At the HSEsol level, tetragonal Ba2SrSn3O9 (space group P4/mmm, no. 123) shows a computed smallest direct gap of 2.575 eV.
According to r2SCAN0, tetragonal In2SbAs (space group P-4m2, no. 115) (remark: doubtful: the run may have ended in a false, metastable or unconverged electronic or spin state) has a computed smallest direct gap of 0.351 eV. When InAs0.50Sb0.50 (alloy, zinc blende, F-43m) is measured, the band gap is 0.11 eV (film, 5 K, magneto-infrared transmission).
At the HSEsol level, tetragonal HgSc2S4 (space group P-42m, no. 111) (at the lattice parameters of HgGa2S4) shows a computed smallest direct gap of 2.192 eV.
According to PBEsol0, orthorhombic SnSi7 (space group Amm2, no. 38) (+1% biaxial strain parallel to (001)) has a computed smallest direct gap of 1.589 eV.
At the HSE06@PBE level, trigonal Al4SeS3 (space group P3m1, no. 156) shows a computed smallest direct gap of 3.111 eV.
At the GGA-PBE level, α-NaOH (space group Cmcm) (-1.5% uniaxial strain along [100], other dimensions held) shows a computed smallest direct gap of 2.883 eV.
According to AM05, TiSi2O6 (space group C222) (on the lattice of SnSi2O6) has a computed smallest direct gap of 3.929 eV.
At the HSE level, cubic CdO (space group F-43m, no. 216) shows a computed smallest direct gap of 0.978 eV. When CdO (rock salt, Fm-3m) is measured, the smallest direct gap is 2.3 eV.
According to SCAN, rock-salt YN (space group Fm-3m) (-1.6% biaxial strain in the (001) plane) has a computed smallest direct gap of 0.881 eV. In the lab, unstrained YN (Fm-3m) shows a smallest direct gap of 1.45 eV (powder, optical absorption edge).
At the HSE06@PBE level, PbMgSe2 (space group R-3m) (at 1 GPa) shows a computed smallest direct gap of 1.437 eV.
At the GGA-PBEsol level, high-temperature clinoenstatite (MgSiO3) (space group C2/c) (+1.5% biaxial strain in the (001) plane) shows a computed smallest direct gap of 4.572 eV. As measured, unstrained MgSiO3 (enstatite, Pbca) has a band gap of 8.8 eV (300 K, normal-incidence specular reflectance).
At the GGA-PBEsol level, NaSbSe2 (space group R-3m) shows a computed smallest direct gap of 0.888 eV. Experimentally, NaSbSe2 (Fm-3m) has a band gap of 1.3 eV (298 K, approximate).
According to HSE06@PBE, orthorhombic In2GaAlAs2P2 (space group Pmm2, no. 25) ([100]–[010] shear strain: +1.5%) has a computed smallest direct gap of 1.624 eV.
According to AM05, trigonal Mg3HgZn2O6 (space group P3m1, no. 156) has a computed smallest direct gap of 0.193 eV.
According to HSE06@PBE, a two-dimensional crystal of Sb2Te2Se (strained +2% along both in-plane axes) has a computed smallest direct gap of 1.280 eV.
At the HSE06@PBE level, rock-salt RbH (space group Fm-3m) (+1.5% biaxial strain in the (001) plane) shows a computed smallest direct gap of 3.829 eV. Measurements on unstrained RbH (Fm-3m) find an optical gap of 4.91 eV (at an unstated temperature, by optical transmission).
At the HSE06@PBE level, W3MoSe4Te4 (space group Pm) shows a computed smallest direct gap of 1.367 eV.
According to HSE, tetragonal Ba2ZrTiO6 (space group I4mm, no. 107) (at the lattice parameters of Pb2ZrTiO6) has a computed smallest direct gap of 3.918 eV.
At the GGA-PBEsol level, zinc-blende ZnS (-1.2% biaxial strain parallel to (001)) shows a computed smallest direct gap of 2.094 eV. When unstrained ZnS (zinc blende, F-43m) is measured, the band gap is 3.7 eV.
According to HSE06@PBE, B2NP (space group P-6m2) (at 3 GPa) has a computed smallest direct gap of 0.725 eV.
At the GW (G0W0 from PBE) level, Sn2GeSiO8 (space group Cmmm) (+2.4% uniaxial strain along [001], other dimensions held) shows a computed smallest direct gap of 2.692 eV.
At the r²SCAN level, tetragonal CsSnClIBr (space group P4/mmm, no. 123) ([100] axis strained by +2.4%, remaining dimensions unchanged) shows a computed smallest direct gap of 0.442 eV.
According to PBE0@PBE, SnGeSSe (space group R3m) has a computed smallest direct gap of 0.863 eV.
According to GLLB-SC, orthorhombic ZrTiO4 (space group Cmmm, no. 65) ([001] axis strained by +3%, remaining dimensions unchanged) has a computed smallest direct gap of 4.391 eV. In the lab, unstrained ZrTiO4 (alloy, Pbcn) shows a band gap of 3.65 eV (diffuse reflectance at room temperature).